BaPbSn2O6 (space group P4/mmm)
functional: GGA-PBEsol
Hill-averaged shear modulus GH: 89.86 GPa
Young's modulus (Voigt–Reuss–Hill average): 226.2 GPa
c11: 282.2 GPa
c12: 94.74 GPa
c13: 90.80 GPa

LiCs2SbCl6 (space group P4/mmm), P4/mmm ordering, 67% unlike pairs
functional: GGA-PBEsol
relative energy vs. Fm-3m ordering: 37.00 meV/atom

TiSi2O6 (space group C222), C222 order with 67% unlike pairs
functional: GGA-PBE
lattice parameter along the a axis: 5.200 angstrom
length of lattice vector b: 9.513 angstrom
lattice parameter c: 5.874 angstrom
D_calc: 2.286 g/cm³
mean nearest-neighbour (NN) spacing: 1.658 angstrom

GeSb2S4 (space group I-4m2)
functional: r²SCAN
average volume per atom: 23.1 Å^3/atom

Ti2HfPb3O9 (space group Cmmm), pressurized to 2 GPa
functional: r²SCAN
remark: doubtful
CBM effective mass: 0.78 m_e

fcc elemental iron (space group Fm-3m)
functional: GGA-PBE
remark: not the ground state; doubtful
bulk elastic modulus: 216 GPa
expt.: bulk modulus = 127 GPa (fcc, zero-pressure value from linear pressure fit, synchrotron X-ray diffraction)

MoW3O12 (space group Pmm2)
functional: GGA-PBEsol
average volume per atom: 13.9 Å^3/atom

Al2Ga3SbAs4 (space group R3m)
functional: MACE-MPA-0 (machine-learned potential)
Hill-averaged shear modulus GH: 29.96 GPa
Young's modulus (Voigt–Reuss–Hill average): 77.81 GPa
c11: 112.6 GPa
c12: 43.65 GPa
c13: 36.00 GPa
c33: 123.0 GPa

Ti3Si3N8 (space group P-6)
functional: GGA-PBE
hole effective mass (harmonic mean over directions): 1.795 m_e

TiHfC2 (space group P4/mmm)
functional: LDA
average volume per atom: 11.0 Å^3/atom

AlInP2 (space group Ima2)
functional: LDA
remark: doubtful: it includes the strain energy of another functional's geometry
relative energy vs. P-4m2 ordering: 6.680 meV/atom

cubic argentous oxide
functional: revPBE+D3(BJ)
lowest q = 0 optical phonon frequency ν_opt (minus sign if imaginary): 38.68 cm^-1

Ti2Hf2S4TeSe3, atomically thin sheet, uniaxial strain of +0.75% parallel to the shortest primitive vector
functional: GGA-PBEsol
E_strained − E_unstrained: 0.379 meV/atom
uniaxial stress as force per unit width (positive for tension): 0.520 N/m

Mo3TiN2 (space group Imm2), strained +2.25% in shear between [010] and [100]
functional: optB88-vdW
density of states within about 0.2 eV of the Fermi energy: 0.382 states/eV per atom

magnesium metatitanate (space group P4mm)
functional: rev-vdW-DF2
remark: without LO-TO splitting
highest Γ-point phonon frequency: 805 cm^-1
expt.: MgTiO3 (R-3): highest zone-centre phonon = 714 cm⁻¹ (powder, 293 K, Raman spectroscopy)

ZrSc2As2S2 (space group Pmmm), (010)-plane biaxial strain: -1.5%
functional: LDA
average volume per atom: 19.7 Å^3/atom